First-principles data

At the DFT (LDA) level, hexagonal C₂InPTi₄ [P-6m2] shows a DOS near EF (about ±0.2 eV) of 0.514 states/eV per atom.
According to DFT-PBEsol, tetragonal AgDyTe₂ [P-42₁m] (remark: doubtful) has a lattice parameter c of 4.704 Å.
At the WC level, In at the Nb position (In_{Nb}) in tetragonal NbRh [P4/mmm] (12.5% In) shows a DOS near EF (about ±0.4 eV) of 0.796 states/eV per atom.
According to rVV10, a neutral S vacancy (site 6 of 7) in Mo2V2S7Te [P3m1] (36-atom cell, from the pure elements) has a formation energy of 1.3 eV.
According to HSEsol, the hexagonal InLa₃Ru (10-10) surface [P6₃/mmc] (13.0 Å film) has an E_vac − EF of 3.0 eV.
According to DFT-PBEsol, Ni at the Fe position (Ni_{Fe}) in tetragonal FeIn₈La₂ [P4/mmm] (1 in 4) (remark: not the ground state; doubtful) has a substitution energy of -1.3 eV.
According to DFT-PBEsol, a (110)-oriented film of IrO₄Ti (about 9 Å thick ({100} on the underlying tetragonal axes), with S for the outermost O) has a DOS near EF (about ±0.2 eV) of 0.522 states/eV per atom.
According to TASK, the tetragonal Pb₂SSe (001) surface [P4/nmm] (12.3 Å film) has an electron affinity of 2.3 eV.
According to DFT-HSE06, monoclinic Pd₄PtTa₂ [C2/m] has a theoretical band gap Eg of 0.0 eV.
According to rSCAN, In at the Si position (In_{Si}) (site 3 of 3) in beta′-Mg₉Si₅ (1 in 10) (remark: doubtful: it includes the strain energy of another functional's geometry) has a substitution energy of 0.5 eV.
At the DFT (LDA) level, Bi at the Mg position (Bi_{Mg}) (site 3 of 3) in monoclinic Cd₃Mg₃S₅Se [Pm] (1 in 6) (remark: doubtful: it includes the strain energy of another functional's geometry) shows a substitution energy of 4.1 eV.
At the r2SCAN+SOC level, the tetragonal AuCuGe₂Sr (100) surface [I-4m2] (4.3 Å film) shows a γ_surf of 0.9 J m⁻².
At the DFT-PBEsol level, the orthorhombic AuCoK₂O₄ (010) surface [Amm2] (11.1 Å film) shows a maximum local spin moment of 1.526 μB.
At the DFT-r2SCAN level, In substituting for Pb in FrPbF3 [R3c] (1 in 6) shows a substitution energy of 0.9 eV.
According to SCAN+rVV10, the tetragonal InPt₂Y₂ (100) surface [P4/mbm] (15.4 Å film) (remark: doubtful) has a DOS near EF (about ±0.2 eV) of 0.562 states/eV per atom.
According to DFT-HSE06, trigonal OZr₂ [P-31m] has a DOS near EF (about ±0.4 eV) of 0.294 states/eV per atom.
At the BEEF-vdW level, the (110) surface of Ca2Ti3O8 [C2/m] (5.2 Å film) (remark: doubtful: it includes the strain energy of another functional's geometry) shows a γ_surf of 0.8 J m⁻².
According to DFT-PBEsol, a neutral K monovacancy (V_{K}) in tetragonal KN₂Ta [I-42d] (32-atom cell) (remark: doubtful: the moment doesn't fit the electron count, so bands are partly filled on this k-mesh) has a theoretical max. energy gap near EF of 2.711 eV and a theoretical ε(lowest unoccupied) − ε(highest occupied) of 0.000 eV. Measurements on undoped KN2Ta (Pbca) find a band gap of 2.5 eV (powder, diffuse reflectance).
According to HISS, Pd at the Co position (Pd_{Co}) (site 4 of 7) in trigonal Co₇Cu₄Ni [P3m1] (4.76% Pd) (remark: doubtful: the cell isn't fully relaxed) has a DOS near EF (about ±0.4 eV) of 0.251 states/eV per atom, a spin polarisation near the Fermi level of -12.89 %, a net spin magnetisation per cell of 43.01 μB and a maximum local spin moment of 2.318 μB.
At the DFT (LDA) level, the (010) surface of CaRhZn [Pnma] (8.7 Å film) (remark: doubtful: it includes the strain energy of another functional's geometry) shows a γ_surf of 1.4 J m⁻².
At the DFT-r2SCAN level, orthorhombic BTi [Pnma] shows a length of lattice vector a of 6.111 Å, a unit-cell edge length b of 3.049 Å, a lattice parameter c of 4.562 Å, a crystallographic density Dx of 4.585 g/cc, an average nearest-neighbour interatomic distance of 2.081 Å and a closest atom–atom distance of 1.812 Å. When it is measured, a = 6.14, c = 4.57 Å (polycrystal, Debye-Scherrer X-ray powder diffraction, on the paper's own axes) and the density is 4.56 g/cm³ (orthorhombic, theoretical density).
According to WC, Sn at the In position (Sn_{In}) in TlSe-type GaInTe₂ (1 in 8) (remark: doubtful: the cell's symmetry or starting geometry may have kept it from a lower structure) has a substitution energy of 0.4 eV.
According to DFT-PBEsol, a neutral Ta monovacancy (V_{Ta}) (site 2 of 3) in monoclinic Ta₅TiW₆ [C2/m] (24-atom cell, from the pure elements) has a formation energy of 4.9 eV.
According to DFT-r2SCAN, trigonal AlNiTh [P31m] has a DOS near EF (about ±0.4 eV) of 0.532 states/eV per atom.
According to DFT-r2SCAN, W at the Al position (W_{Al}) (4-fold site) in rhombohedral Al₄C₃ [R-3m] (1 in 28) has a substitution energy of 4.1 eV.
According to TASK, the cubic CoSc (110) surface [Pm-3m] (13.0 Å film) has a maximum local spin moment of 1.604 μB.
According to MACE-MPA-0 (machine-learned potential), K2CuIrH6 [P-3m1] has a lowest q = 0 optical phonon frequency ν_opt (minus sign if imaginary) of -66.68 cm-1.
At the DFT-HSE06 level, Co at the Rh position (Co_{Rh}) (site 1 of 3) in orthorhombic B₄La₂Rh₅ [Fmmm] (1 in 15) shows a substitution energy of 1.8 eV.
At the DFT-PBEsol level, Si at the Ga position (Si_{Ga}) (5-fold site) in tetragonal CuEuGa₃ [I4mm] (1 in 15) (remark: not the ground state) shows a DOS near EF (about ±0.4 eV) of 1.526 states/eV per atom, a spin polarisation near the Fermi level of 77.97 %, a net spin magnetisation per cell of 34.12 μB and a maximum local spin moment of 6.700 μB.
At the DFT-r2SCAN level, tetragonal MoNi₉Ti₂ [P4/mmm] shows a DOS near EF (about ±0.4 eV) of 1.068 states/eV per atom.
At the BEEF-vdW level, As at the Sb position (As_{Sb}) in triclinic Ni₂SbSn₂ [P-1] (1 in 6) (remark: doubtful: it includes the strain energy of another functional's geometry) shows a substitution energy of 0.0 eV.
According to DFT-HSE06, W6Co3NiAl6 [P-6] has a theoretical band gap Eg of 0.0 eV.